r²SCAN+rVV10 gives Hf8Cr [I4/mmm] a cell volume per atom of 20.8 Å^3/atom.
SevenNet-0+D3(BJ) (machine-learned potential) gives C14H12Br4 [P-1] (at 0.5 GPa) a cell volume per atom of 11.6 Å^3/atom. Experiment gives C14H12Br4 (P-1) at ambient pressure a volume of 12.28 Å³/atom (100 K, diffraction).
DFT (r2SCAN) gives TaTi2SiC4 [P3m1] a cell volume per atom of 12.7 Å^3/atom.
r²SCAN+D3(BJ) gives C4N5S3 [P-1] (at 4.5 GPa) a cell volume per atom of 11.6 Å^3/atom. In experiments on C4N5S3 (P21/c) at ambient pressure, the volume is 13.66 Å³/atom (293 K, diffraction).
DFT-PBEsol predicts that Fe3Pt2Pd3 [P-4m2] (+4.5% biaxial strain in the (001) plane) has a cell volume per atom of 14.1 Å^3/atom.
vdW-DF-C09 gives SrLi6Zn4 [P-6m2] a cell volume per atom of 18.7 Å^3/atom.
rigid-ion Morse (force field) predicts that Ba4Zr3O10 [I4/mmm] has a cell volume per atom of 15.7 Å^3/atom.
DFT (LDA) predicts that NaBeAs [P63/mmc] has a cell volume per atom of 17.7 Å^3/atom. When it is measured, the volume is 18.85 Å³/atom (diffraction).
BEEF-vdW gives C18H12N2S2 [P-1] (at 4 GPa) (remark: doubtful: it relaxed to a cell whose proportions differ from the given one's by over 8%) a cell volume per atom of 9.4 Å^3/atom.
DFT (r2SCAN) gives Ti4Co3IrAs4 [P-43m] a cell volume per atom of 15.1 Å^3/atom.
PET-OMat-S+D3(BJ) (machine-learned potential) gives Cd5HgS5Se [Cm] a cell volume per atom of 25.9 Å^3/atom.
DFT (LDA) predicts that MoCuO4 [Cmmm] (remark: doubtful) has a cell volume per atom of 10.4 Å^3/atom. When MoCuO4 (P-1) is measured, the volume is 12.68 Å³/atom (diffraction).
SCAN+rVV10 predicts that Ti2PtNiSi2 [R3m] (+2.4% uniaxial strain along [11-20]) has a cell volume per atom of 15.5 Å^3/atom.
DFT-PBEsol predicts that AgCuAu3Sn3 [P3m1] (+3% biaxial strain in the (10-10) plane) has a cell volume per atom of 20.9 Å^3/atom.
MACE-MPA-0 (machine-learned potential) predicts that Mo2Ir3Au3 [Pmmn] has a cell volume per atom of 15.9 Å^3/atom.
EAM (force field) gives Ta3Ag [Cmmm] (at 8 GPa) (remark: doubtful: it relaxed to a cell whose proportions differ from the given one's by over 8%) a cell volume per atom of 17.4 Å^3/atom.
DFT (r2SCAN) predicts that ordered Cd0.4Hg0.4Zn0.2Te [I-4m2] has a cell volume per atom of 34.0 Å^3/atom.
DFT-PBEsol predicts that Ag2CuIn2 [I4mm] has a cell volume per atom of 18.3 Å^3/atom.
hybrid DFT (HSE06) predicts that HfNb3C2P2 [P3m1] has a cell volume per atom of 13.7 Å^3/atom.
PET-MAD-S 1.6+D3(BJ) (machine-learned potential) predicts that CdAl4Sb4Se [R3m] (+1.2% uniaxial strain along [11-20]) has a cell volume per atom of 29.0 Å^3/atom.
r²SCAN+D3(BJ) predicts that SiH8 [I-4m2] (at 1 GPa) (remark: doubtful: two programs disagree under rev-vdW-DF2) has a cell volume per atom of 9.3 Å^3/atom.
MACE-MPA-0 (machine-learned potential) predicts that Ba2LaTaO6 [R-3] has a cell volume per atom of 16.6 Å^3/atom.
DFT (LDA) gives strontium molybdate [I4_1/a] (at 16 GPa) a cell volume per atom of 11.9 Å^3/atom. As measured, SrMoO4 (I41/a) at ambient pressure has a volume of 14.71 Å³/atom (diffraction).
SevenNet-l3i5 (machine-learned potential) gives NbTiCo10 [R-3] a cell volume per atom of 11.8 Å^3/atom.
GFN1-xTB (tight binding) gives GaB3N2P2 [Pm] a cell volume per atom of 12.7 Å^3/atom.
DFT (r2SCAN) gives Mn2CuNiSe4 [P-42m] (remark: doubtful) a cell volume per atom of 23.9 Å^3/atom.
DFT (LDA) gives CZTS [Aem2] a cell volume per atom of 19.4 Å^3/atom. Measurements on Cu2ZnSnS4 (I-4) find a volume of 20.02 Å³/atom (293 K, diffraction).
DFT-PBEsol predicts that BaLa2ZnS5 [I4/mcm] has a cell volume per atom of 23.3 Å^3/atom. As measured, it has a volume of 24.20 Å³/atom (diffraction).
DFT-PBEsol predicts that ordered HfSi1.5Ge1.5C [R3m] has a cell volume per atom of 17.3 Å^3/atom.
HISS predicts that Ni12AlP3 [P4/mmm] (+1.6% biaxial strain in the (100) plane) has a cell volume per atom of 10.4 Å^3/atom.
DFT (r2SCAN) predicts that Rb2PdSSe [C2/m] (C2/m order with 100% unlike pairs) has a cell volume per atom of 28.1 Å^3/atom.
rev-vdW-DF2 predicts that Sb4O2S2TeSe [P-1] (P-1 order with 67% unlike pairs) has a cell volume per atom of 23.7 Å^3/atom.